Within r2SCAN, HBO [I4₁md] is found to have a volume of 7.4 Å³ per atom. Within r²SCAN+rVV10, Be₂CrO₄F₂ [P31m] is found to have a volume of 9.8 Å³ per atom. Within r²SCAN+U, AgNiF4 [I-4m2] is found to have a volume of 13.8 Å³ per atom. LiCu₂TaSe₄ [P4̄2m] was studied in vdW-DF-cx, where its volume equals 24.2 Å³ per atom. As measured, EuAg4Sb2 (R-3m) has a volume of 22.72 Å³/atom (295 K, diffraction). EuAg₄Sb₂ [R3̄m] was studied in r2SCAN, where its volume equals 22.8 Å³ per atom. Within r²SCAN+U, LiCr₂AsO₆ [R3] is found to have a volume of 9.3 Å³ per atom. Experimentally, Tl3TaS4 (I-43m) has a volume of 28.20 Å³/atom (diffraction). Tl3TaS4 [I-43m] was studied in rev-vdW-DF2, where its volume equals 28.5 Å³ per atom. Within r2SCAN, CaZrN₂ [R3̄m] is found to have a volume of 13.3 Å³ per atom. When CoIn3 (P42/mnm) is measured, the volume is 20.68 Å³/atom (diffraction). Within r2SCAN, CoIn₃ [P4₂/mnm] is found to have a volume of 20.5 Å³ per atom. Ca₃BiS₃I₃ [R3̄m] was studied in r²SCAN+rVV10, where its volume equals 30.4 Å³ per atom. Experimentally, TmMnGe (P-62m) has a volume of 19.01 Å³/atom (diffraction). Within r2SCAN, TmMnGe [P4/nmm] is found to have a volume of 19.1 Å³ per atom. Within r²SCAN+rVV10, Zr₆SiI₁₂ [R3̄] is found to have a volume of 33.2 Å³ per atom. Within r2SCAN, EuBe₂Ge₂ [I4/mmm] is found to have a volume of 16.4 Å³ per atom. Within r²SCAN+rVV10, Hf₃Te₄S₂ [P3m1] is found to have a volume of 27.9 Å³ per atom. Within HSEsol, CdGeN₂ [R3̄m] is found to have a volume of 10.6 Å³ per atom. Measurements on NiF2 (P42/mnm) find a volume of 11.12 Å³/atom (diffraction). Within PBE, NiF2 [R-3m] is found to have a volume of 13.8 Å³ per atom. Within r2SCAN, A15 V₃Al is found to have a volume of 14.2 Å³ per atom. Measurements on CuI (F-43m) find a volume of 27.74 Å³/atom (diffraction). CuI [Cm] was studied in vdW-DF-cx, where its volume equals 26.3 Å³ per atom. Zr₅S₉F₂ [C2/m] was studied in r²SCAN+rVV10, where its volume equals 23.4 Å³ per atom. LiMnO(PO4) [C2/c] was studied in r2SCAN, where its volume equals 9.9 Å³ per atom. EuPtBi [P6₃mc] was studied in r2SCAN, where its volume equals 25.5 Å³ per atom. Within r²SCAN+rVV10, TlSeO₃F [P1̄] is found to have a volume of 16.9 Å³ per atom. Within r2SCAN, NaCu3S3 [P3m1] (no spin) is found to have a volume of 17.5 Å³ per atom. chalcopyrite BeSiP₂ was studied in r2SCAN, where its volume equals 16.7 Å³ per atom.